Simulation summary

Compound & Symmetry & System & Theory & Remark & Result & expt. \\
\hline
NbOF2 & P4/mmm & - & r2SCAN & - & average volume per atom 16.0 Å³/atom & - \\
C$_{7}$H$_{8}$S & P2$_{1}$ & under biaxial strain of +1.2% in the (010) plane & rVV10 & doubtful & hole effective mass (harmonic mean over directions) 6.564 m_0 & - \\
Ir1 La1 Nb1 O6 & P$\bar{3}$1c & - & PBEsol & - & net magnetization 0.11 Bohr magnetons per atom & - \\
Ta3 Ti2 W3 & Immm & under uniaxial strain of +1.6% in the [001] direction & HISS & - & average volume per atom 16.9 Å³/atom & - \\
AgAlO$_{2}$ (silver aluminate) & P6$_{3}$/mmc & [0001]–[11$\bar{2}$0] shear strain: +2.25% & HSE06 & - & average electron effective mass 0.51 m_0 & - \\
Li2CdTe2 & P21/m & at 0.5 GPa & PBEsol & - & average electron effective mass 0.34 m_0 & - \\
Ge1 Hf1 Nb1 Ti1 & P4mm & - & PET-MAD-S 1.6 (machine-learned potential) & - & modulus of rigidity (Hill average) 40.36 GPa; polycrystalline Young's modulus (Hill) 109.0 GPa; elastic constant C$_{11}$ 145.9 GPa; elastic constant C$_{12}$ 115.9 GPa; elastic constant C$_{13}$ 95.89 GPa; elastic constant C$_{33}$ 181.0 GPa & - \\
FeTl3 & P42/mnm & - & AM05 & doubtful: it includes the strain energy of another functional's geometry & formation energy from the elements 0.29 eV per atom & - \\
Co1 Cu2 Sn1 & R3m & P = 2.5 GPa & PBEsol & - & lattice parameter a 4.186 angstrom; unit cell dimension c 20.77 angstrom; density 9.634 g/cm^3; average nearest-neighbor distance 2.534 angstrom; average first-shell bond length around the Co site 2.666 angstrom & - \\
Ta2WMoN4 & P3m1 & at 8 GPa & r2SCAN & - & lattice parameter a 2.862 angstrom; unit cell dimension c 11.55 angstrom; density 14.14 g/cm^3; average nearest-neighbor distance 2.166 angstrom; minimum distance from Mo to its nearest neighbors 2.178 angstrom; longest Mo–neighbour distance in the first coordination sphere 2.257 angstrom & - \\
rhombohedral potassium hexafluorobismuthate (KBiF6) & R-3, no. 148 & - & HSE06 & - & average volume per atom 17.0 Å³/atom & KBiF6 (P-4c2): volume = 17.33 Å³/atom (diffraction) \\
Ir1 La1 Pt1 Si2 & P4/nmm & - & r2SCAN & - & formation energy from the elements -1.19 eV per atom & - \\
Al2 Po1 Te2 & Imm2 & - & r2SCAN & - & bulk elastic modulus 25 GPa & - \\
As2 C1 Mn6 & P$\bar{3}$1m & P = 10 GPa & mBEEF & doubtful: the cell isn't fully relaxed & net magnetization 1.38 Bohr magnetons per atom & - \\
Ag8 Si1 & I4/mmm & - & OFR2 & - & D(E) averaged from about 0.2 eV below to about 0.2 eV above E$_{F}$ 0.258 states/eV per atom & - \\
Co1 Hf1 Mn1 Rh1 & F$\bar{4}$3m & - & PET-OMat-S (machine-learned potential) & - & softest optical mode frequency at q = 0 (negative if unstable) 164.4 1/cm & - \\
ordered Si$_{0.75}$Ge$_{0.25}$C & Cm & ordered Cm structure with 38% unlike-atom pairs & PBEsol & - & computed electronic band gap 2.06 eV & - \\
Cd2 P4 Sr3 & C2/m & - & PET-MAD-S 1.6 (machine-learned potential) & - & bulk elastic modulus 51 GPa & - \\
Ga1 Mn1 Pd2 & Fm$\bar{3}$m & - & PBEsol & - & computed electronic band gap 0.00 eV & - \\
Fe2 Mn1 Pt9 & P4/mmm & - & PBEsol & not the ground state & softest optical mode frequency at q = 0 (negative if unstable) 65.13 1/cm & - \\
SrCo2GeP & Fmm2 & Fmm2 order & PBEsol & - & D(E) averaged from about 0.4 eV below to about 0.4 eV above E$_{F}$ 0.755 states/eV per atom; ΔE vs. I4mm order 8.435 meV/atom & - \\
In2 O6 Sb1 Sc1 & R3 & - & PBEsol & - & hole effective mass (harmonic mean over directions) 3.002 m_0 & - \\
C7H3ClN2O2 & P-1 & - & LDA & - & computed lowest direct band-gap energy E$_{dir}$ 2.608 eV & - \\
Au1 Mo2 & I4/mmm & P = 15 GPa & PET-OMAD-S (machine-learned potential) & - & average volume per atom 14.9 Å³/atom & - \\